Computed values

At the WC level, Rb2PtS2 (rubidium platinum sulfide) (Immm, no. 71) shows a V/N of 25.8 Å3/atom. In experiments on it, the volume is 26.33 Å³/atom (diffraction).
At the r2SCAN level, the Zr-Fe-In compound Zr2FeIn (P4/mmm, no. 123) (remark: doubtful: it relaxed to a cell whose proportions differ from the given one's by over 8%) shows a V/N of 19.5 Å3/atom.
According to PET-OMat-S (machine-learned potential), the Fe-Ni-Pd compound Fe2NiPd (C2/m, no. 12) has a V/N of 12.6 Å3/atom.
At the r²SCAN+rVV10 level, Be2Li3NaTe2S2 (Cm, no. 8) shows a V/N of 19.2 Å3/atom.
According to GFN1-xTB (tight binding), In4N3Sb (R3m, no. 160) has a V/N of 18.5 Å3/atom.
According to GFN1-xTB (tight binding), rhombohedral Bi2Te3 (R-3m) has a V/N of 30.2 Å3/atom. When it is measured, the volume is 33.87 Å³/atom (diffraction).
At the r²SCAN-L level, NiSiP (F-43m, no. 216) shows a V/N of 13.8 Å3/atom.
At the PBEsol level, ZrPtZn (P-62m) shows a V/N of 17.0 Å3/atom.
According to r2SCAN, Ge2Si3 (Cm, no. 8) has a V/N of 21.1 Å3/atom.
According to PBEsol, the Sc-Pt-Al compound ScPt6Al (P4/mmm, no. 123) has a V/N of 15.0 Å3/atom.
At the PBEsol+D3(BJ) level, BaSrNH (R3m, no. 160) shows a V/N of 20.2 Å3/atom.
According to SevenNet-l3i5 (machine-learned potential), the Cd-Pd-Ni-In compound CdPdNiIn (F-43m, no. 216) has a V/N of 16.8 Å3/atom.
At the r²SCAN+SOC level, the V-Mo-Ir-Rh compound VMoIrRh (Pmmm, no. 47) shows a V/N of 14.1 Å3/atom.
At the MACE-MPA-0 (machine-learned potential) level, LaLuNb2O8 (lanthanum lutetium niobium oxide) (Cm, no. 8) shows a V/N of 13.8 Å3/atom.
According to SOGGA, InGaSb2 (indium gallium antimonide) (P-4m2, no. 115) has a V/N of 31.2 Å3/atom.
At the r²SCAN+D3(BJ) level, V3HfS3Se5 (Pm, no. 6) shows a V/N of 20.5 Å3/atom.